Simulation summary

We ran r2SCAN on Ba2PbO3 (space group P21/c) and found that its incompressibility is 52 GPa.

We ran r2SCAN on the (201) surface of niobium iron boride (Nb2FeB2) (space group P4/mbm, tetragonal) (remark: on (201), O next to Fe and Nb, H to B and Nb) and found that its r2SCAN energy of H2O fragments coadsorbed on neighboring sites is -2.35 eV.

When the Ti-Fe compound Ti3Fe (space group Immm, orthorhombic) is calculated with r2SCAN, the largest local moment is 1.20 μB, the spontaneous magnetization is 0.09 T and the magnitude of the spin polarization at the Fermi level is 15 %.

We ran r2SCAN on zinc nickel tantalum nitride (Zn8NiTa15N32) (space group C2, monoclinic) and found that its mass density is 9.43 g/cm³, its decomposition energy ΔEd (compound minus competing phases) is 85 meV/atom, its cohesive energy of the solid is 6.04 eV per atom and its density of states at the Fermi level is 0.20 per eV per atom.

We ran HSE06 on SrZnO2 (strontium zinc oxide) (space group Pnma, orthorhombic) and found that its computed Eg is 3.90 eV. Experimentally, SrZnO2 (Pnma) has a band gap of 3.95 eV (nanostructure, optical absorption edge).

We ran HSE06 with spin-orbit coupling where it matters, at 300 K on CaP (calcium monophosphide) (space group P-62m, hexagonal) and found that its HSE06 hole DOS mass is 0.58 m0.

We ran the study of a defect in DD-RSH-CAM (with r2SCAN's lattice and size correction) on an interstitial indium atom (In_i) in zinc-blende gallium arsenide and found that its DD-RSH-CAM depth of the defect's deepest level from the nearer band edge is 0.52 eV.

When Hg2NiTeO6 (space group R-3) is calculated with HSE06, the volume per atom is 11.8 Å³/atom.

We ran G₀W₀@r2SCAN on Sn2As2Te5 (space group P-3m1) and found that its bandgap calculated with G0W0 is 0.33 eV.

We ran r2SCAN+rVV10 on TiIn31Te16S32 (space group P1, triclinic) and found that its volume per atom is 30.9 Å³/atom.

We ran r2SCAN on strontium rhodium antimonide (SrRhSb) (space group P21/c, monoclinic) and found that its volume per atom is 26.1 Å³/atom.

We ran RPBE on the (111) surface of Fe-Rh compound FeRh7 (space group Fm-3m, cubic) and found that its adsorption energy of atomic hydrogen at the GGA-RPBE level is -0.51 eV, its adsorption energy of atomic sulfur at the GGA-RPBE level is -2.229 eV and its RPBE adsorption energy difference E_ads(H) − E_ads(S) is 1.72 eV.

We ran r2SCAN on Rh8InK7Rb16Cl48 (space group P-3m1, trigonal) and found that its incompressibility is 10 GPa.

We ran r2SCAN+rVV10 on strontium lead oxide (SrPbO2) (space group P21/m, monoclinic) and found that its volume per atom is 19.2 Å³/atom.

When aluminum tantalum oxide (AlTa2O6) (space group Cmmm, orthorhombic) (non-spin-polarized) is calculated with r2SCAN, the mass density is 8.35 g/cm³ and the cohesive energy of the solid is 7.12 eV per atom.

When the (311) surface of Sc-Cu-Ag compound ScCu4Ag (space group F-43m, cubic) is calculated with r2SCAN, the γ_surf is 1.62 J/m2.

When Sc3Ge4 (space group Cmcm) is calculated with r2SCAN, the elongation of the Wulff shape is 1.02, the ECS flatness is 1.005, the relative area of the most exposed facet family in the Wulff construction is 23 %, the mean surface energy of the equilibrium morphology is 1.05 J/m2, the formation energy of a 5 nm nanoparticle is -0.584 eV per atom and the equilibrium morphology sphericity is 0.95.

When lithium silver titanium fluoride (LiAgTiF6) (space group P321, trigonal) is calculated with HSE06, the computed minimum direct band gap is 4.07 eV.

We ran r2SCAN+rVV10 on the Na-Ag-Bi compound NaAgBi (space group P4/nmm, tetragonal) and found that its mass density is 7.40 g/cm³, its decomposition energy ΔEd (compound minus competing phases) is 89 meV/atom, its cohesive energy of the solid is 2.45 eV per atom and its density of states at the Fermi level is 0.38 per eV per atom.

We ran r2SCAN on calcium tin niobium oxide (Ca7Sn16NbO32) (space group Cm, monoclinic) and found that its G-modulus is 38 GPa and its Young's modulus is 99 GPa.

When PdTeSe (space group P-3m1, trigonal) is calculated with optB86b-vdW, the sliding energy barrier is 7.40 meV/Å^2 and the energy barrier for interlayer sliding at the more resistant gap if two exist is 11.72 meV/Å^2.

We ran r2SCAN on Sr24Ca7GeO32 (space group R3m) and found that its G-modulus is 57 GPa and its Young's modulus is 141 GPa.

When interstitial O in Y3AlO6 (space group Cmc21) is calculated with r2SCAN, against HSE06's band edges, the position of the defect's donor level below E_CBM is 5.61 eV, the acceptor ionization energy is 2.45 eV and the depth of the deepest CTL from the closest band edge is 2.45 eV.

We ran r2SCAN+rVV10 on RhMg8Cu16Ge7Te32 (space group I-42m, tetragonal) and found that its formation energy from the elements is -0.30 eV per atom.